At the rev-vdW-DF2 level, Nb2WMoSe8 (space group Pmm2, #25) ((010)-plane biaxial strain: -0.5%) shows a theoretical band gap of 0.00 eV.

At the WC level, BiGaO3 (space group R3c) (-2.25% biaxial strain in the (0001) plane) shows a theoretical smallest direct gap of 3.186 eV.

At the PBE+D3(BJ) level, ordered Hf0.6Zr0.4S2 (space group C2/m, #12) ([010] axis strained uniaxially by +2%) shows a longest distance from Zr to its first shell of neighbours of 2.567 Å and a mean transverse strain of -0.361 %.

According to optB88-vdW, ScSb (space group Fm-3m) (on the lattice of ScBi) has a density of states within about 0.2 eV of the Fermi level of 0.170 states/eV per atom, a mean Fermi velocity of 5.818 10⁵ m/s, a shear modulus (Hill average) of 32.39 GPa, a Young's modulus (Hill average) of 80.05 GPa, an elastic constant C11 of 113.3 GPa and an elastic constant C12 of 19.07 GPa.

According to PBEsol, GaFe3O6 (space group R3, #146) (cell parameters taken from InFe3O6) has a largest spin moment on one atom of 3.593 μB.

According to PBE, Cs3IBr2 (space group P-6m2, #187) (remark: without LO-TO splitting) has a top optical phonon of 90 cm-1.

According to r²SCAN, W3Ru2Si10 (space group C2/m, #12) has an energy of formation of -0.28 eV/atom.

At the r²SCAN level, Hf4ZrNbN6 (space group P3m1, #156) shows a density of states within about 0.4 eV of the Fermi level of 0.306 states/eV per atom.

According to PET-OMat-S (machine-learned potential), Ba2HfO4 (space group I4/mmm, #139) ([001] axis strained uniaxially by -2%) (remark: without LO-TO splitting) has a top optical phonon of 560 cm-1.

According to HSE06@PBE, a two-dimensional crystal of bismuth selenide (Bi2Se3) has an ionization energy of 5.91 eV.

According to PBEsol, HfVN2 (space group P4/mmm, #123) (collinear AFM, moments changing sign from one (100) plane to the next) has a lattice constant a of 3.063 Å, a lattice constant c of 4.360 Å, a density of 10.45 g/cm³ and a mean distance to the nearest neighbour of 2.166 Å.

At the vdW-DF-C09 level, silver ferrite (AgFeO2) (space group Cmcm, #63) ([100] axis strained uniaxially by +2%) shows a theoretical band gap of 0.00 eV. Measurements on unstrained AgFeO2 (3-layer polytype, R-3m) find an optical gap of 1.82 eV (powder, diffuse reflectance).

At the PET-OMat-S (machine-learned potential) level, Pt3Zn2Al (space group P4/mmm) shows a bulk modulus of 171 GPa.

According to PBEsol, a two-dimensional crystal of ReSSe (remark: without LO-TO splitting) has a top optical phonon of 376 cm-1.

At the PBE+U level, Tl2MnSiO5 (space group P4/nmm, #129) shows an energy of formation of -1.90 eV/atom.

At the r²SCAN level, Ni4TiSi3 (space group R3, #146) shows an energy of formation of -0.43 eV/atom.

At the r²SCAN level, PtSn4 (space group Ccce, #68) ([001] axis strained uniaxially by -3%) shows a lattice constant b of 11.63 Å, a density of 9.402 g/cm³, a mean distance to the nearest neighbour of 2.796 Å, a shortest distance from Sn to its first shell of neighbours of 2.796 Å, a longest distance from Sn to its first shell of neighbours of 2.803 Å and a mean transverse strain of 1.016 %. Measurements on PtSn4 (orthorhombic PtSn4, Ccce) find a = 6.418, b = 11.366, c = 6.384 Å (Ccce setting, diffraction refinement, on the paper's own axes).

According to PBE+D3(BJ), WReS4 (space group P-3m1, #164) has an energy of formation of -0.68 eV/atom.

According to r²SCAN, rhombohedral LaAlO3 (space group R-3c) has an energy of formation of -3.69 eV/atom. In the lab, it shows a formation enthalpy of -1801.6 kJ/mol (perovskite, 298 K).

At the PBE level, kesterite-type CZTSe ([001] axis strained uniaxially by -3%) shows a lattice constant a of 5.837 Å, a lattice constant c of 11.18 Å, a density of 5.467 g/cm³, a mean distance to the nearest neighbour of 2.463 Å, a shortest distance from Cu to its first shell of neighbours of 2.431 Å and a longest distance from Cu to its first shell of neighbours of 2.438 Å. Experimentally, unstrained Cu2ZnSnSe4 (tetragonal, I-4) has a = 5.681 Å and a density of 5.62 g/cm³ (experimental).

At the WC level, Mg4NSbI2 (space group I-4m2, #119) (remark: doubtful) shows a density of states within about 0.2 eV of the Fermi level of 0.037 states/eV per atom.

At the HSE06 level, a two-dimensional crystal of GeBiSbTe4 (remark: doubtful) shows an ionization energy of 5.39 eV.

According to r²SCAN, W2Ru (space group P-3m1, #164) has a density of states within about 0.2 eV of the Fermi level of 1.152 states/eV per atom and a mean Fermi velocity of 4.308 10⁵ m/s.

At the PBEsol level, MgCdGe2O6 (space group R3, #146) shows a mean electron mass of 0.23 m_e.